Calculated properties

- Ti5Al2C3 MAX phase: MS-PBEl mean density of states in a window of roughly ±0.2 eV centred on E_F 0.321 states/eV per atom
- Sr2VNbO6 in C2/m, spins alternating (001) planes: DFT-PBEsol density ρ 5.712 g/cc, mean NN distance 2.086 angstrom
- Na2Al2As3 in P21/c, -2.4% biaxial strain in the (010) plane: DFT-HSE06 atomic volume 22 Å³ per atom [experiment: unstrained Na2Al2As3 (P21/c): volume 22.70 Å³/atom (diffraction)]
- VCl3, nanosheet: r2SCAN+rVV10 ionization energy 6.6 eV
- VSCl in C2/m, #12, -0.8% uniaxial strain parallel to [010]: DFT (LDA) (remark: doubtful: the average over energy may be far from the value at the Fermi level itself, and can even change the other way) mean density of states in a window of roughly ±0.2 eV centred on E_F 0.684 states/eV per atom
- La4BiSbSe2 in P2/m: DFT-PBEsol lattice constant a 7.639 angstrom, b 4.444 angstrom, c lattice constant 7.700 angstrom, density ρ 7.044 g/cc, mean NN distance 3.096 angstrom, conventional unit cell angle β 109.7 deg
- WCu8 in I4/mmm, #139: DFT-PBEsol mean density of states in a window of roughly ±0.2 eV centred on E_F 0.559 states/eV per atom
- CsCuGeF6 in P312, #149: DFT-r2SCAN min. optical phonon freq. at Γ (imag. as negative) -50.81 cm^-1
- FePt6Pd in Pmm2, #25: DFT-r2SCAN (remark: doubtful: it includes the strain energy of another functional's geometry) E_form -0.1 eV per atom
- C20H17ClN2O4 in P1, at 4 GPa: SCAN theoretical minimum direct energy gap 3.343 eV
- ordered La4WTe2Se0.5S0.5 in C2/m, #12, lattice fixed to that of La8Sb2Te4SeS: DFT-PBEsol compression modulus 50 GPa
- SiO2 in P212121, #19: DFT-PBEsol electron effective mass 0.54 m₀ [experiment: SiO2 (amorphous): electron mass 0.5 m_e (film, tunnelling effective mass, thermally grown thin oxide, Fowler-Nordheim tunnelling)]
- TaNb2Mn3 in I4/mmm, #139: BEEF-vdW mean density of states in a window of roughly ±0.4 eV centred on E_F 0.443 states/eV per atom
- Ti6MoFe in I4/mmm, #139, +0.75% uniaxial strain parallel to [001]: DFT-r2SCAN theoretical electronic band gap 0.0 eV
- ordered Ta2.5Nb1.5N3 in C2/m, #12: r2SCAN+SOC E_form -1.1 eV per atom
- K2LaNb5O15 in P4/mbm: DFT-PBEsol theoretical minimum direct energy gap 2.378 eV